DFT results

According to r²SCAN, HfO2 (P42/nmc) (no spin) has a G of 64 GPa and a Young's modulus of 173 GPa. When HfO2 (P21/c) is measured, the shear modulus is 109.2 GPa (powder, sonic resonance at room temperature). When HfO2 (phase not stated) is measured, the Young's modulus is 220 GPa.